Computed values

compound & symmetry & case & functional & result & experiment \\
\hline
Br$_{3}$Fe & R-3 & under biaxial strain of -2.4% in the (0001) plane & HSE03 & computed lowest direct bandgap 2.132 eV; largest atomic spin magnetic moment 4.026 μ_B & unstrained Br3Fe (R-3): ordered moment = 4.9 μB (single crystal, for Fe, 4.8 K, single-crystal neutron diffraction) \\
Ge3Si3N8 & Imm2 & +1% biaxial strain in the (001) plane & GGA-PBEsol & computed lowest direct bandgap 1.938 eV & - \\
GeO$_{8}$Si$_{2}$Sn & P1 & uniaxially strained by +1.6% along [001], zero transverse strain & HSE06@PBE & computed lowest direct bandgap 4.728 eV & - \\
Si$_{3}$Sn & R3m & - & GW (G0W0 from PBE) & computed lowest direct bandgap 0.810 eV & - \\
Ga2AlPAs2 & I-4m2 & - & GW (G0W0 from PBEsol) & computed lowest direct bandgap 2.060 eV & - \\
O$_{4}$SiSn & Cmmm & - & r²SCAN & computed lowest direct bandgap 2.979 eV & - \\
Al$_{5}$GaN$_{6}$ & P3m1 & - & HSE06@PBE & computed lowest direct bandgap 4.834 eV & - \\
MoO$_{6}$W & Pm & under biaxial strain of -1% in the (001) plane & rev-vdW-DF2 & computed lowest direct bandgap 2.153 eV & - \\